First-principles data

SrCa3Cu4 (space group P3m1) was studied in hybrid DFT (HSE06), where its calculated energy band gap equals 0.00 eV. Within DFT (r2SCAN), BaPt2InSn (010) (space group P21/m, no. 11) (t_film = 7.0 Å) is found to have a WF of 3.42 eV. A neutral Cu-on-Ag antisite defect (Cu_{Ag}) in AgCu2 (space group Fd-3m, no. 227) (48-atom cell, Cu-rich growth conditions) was studied in PET-OMat-S (machine-learned potential), where its E_f equals 0.55 eV. Within DFT (r2SCAN), LiCaSn (space group P-6m2) is found to have a DOS near EF (about ±0.2 eV) of 0.363 states/eV per atom. The (100) surface of SrLaAgSe3 (space group P21/m) (22.9 Å film) was studied in DFT (PBEsol), where its surface energy γ equals 0.72 J/m^2. Zr2TiN (10-10) (space group P63/mmc, no. 194) (t_film = 11.0 Å) was studied in hybrid DFT (HSE06) (remark: doubtful: it includes the strain energy of another functional's geometry), where its surface energy γ equals 2.23 J/m^2. Hf2Cu2Ga (101) (space group P4/mbm, no. 127) (t_film = 13.2 Å) was studied in AM05 (remark: doubtful: it includes the strain energy of another functional's geometry), where its surface energy γ equals 2.36 J/m^2. Within hybrid DFT (HSE06), Mo-site Nb (Nb_{Mo}) in a sheet of ZnMoF6 (1 out of 4) is found to have an ionization potential (IP) of 6.00 eV. Sn-site Pb (Pb_{Sn}) (site 2 of 3) in La4GaSn3 (space group Pmm2, no. 25) (1 out of 12) was studied in TM (remark: doubtful: it includes the strain energy of another functional's geometry), where its energy of substitution equals 0.62 eV. The (010) surface of Rb2Cd2OSe2 (space group C2/m) (10.6 Å film) was studied in MACE-MPA-0 (machine-learned potential), where its surface energy γ equals 0.37 J/m^2. Within WC, CsNaHgTe2 (100) (space group I-4m2, no. 119) (t_film = 11.9 Å) is found to have an electron affinity of 3.33 eV. Within DFT (LDA), Sr5Bi2O2 (space group P4/mmm, no. 123) is found to have a hole eff. mass (directional harmonic avg.) of 0.155 mₑ, an arithmetic mean of the Voigt and Reuss shear moduli of 27.93 GPa, a VRH Young's modulus of 71.65 GPa, a C11 of 85.17 GPa, a C12 of 59.89 GPa and a C13 of 26.93 GPa. Measurements on Mg2Si (Fm-3m) find a volume of 21.34 Å³/atom (diffraction). Mg2Si (space group Fm-3m, no. 225) was studied in DFT (PBEsol), where its V/N equals 21.1 Å^3/atom. Within r²SCAN+SOC, Cd2Hg2ZnS5 (space group I-4m2, no. 119) is found to have a calculated energy band gap of 0.87 eV. Within vdW-DF-cx, a neutral Ir-on-Ni antisite defect (Ir_{Ni}) in RuIr6Ni (space group P4/mmm, no. 123) (32-atom supercell) is found to have a DOS near EF (about ±0.4 eV) of 0.999 states/eV per atom. YCo2P2 (100) (space group P4/nmm, no. 129) (t_film = 7.7 Å) was studied in DFT (r2SCAN), where its average distance from each atom to its closest neighbor equals 2.315 Å, its slab thickness between the outermost nuclei equals 6.391 Å and its separation of the closest pair of atoms equals 2.159 Å.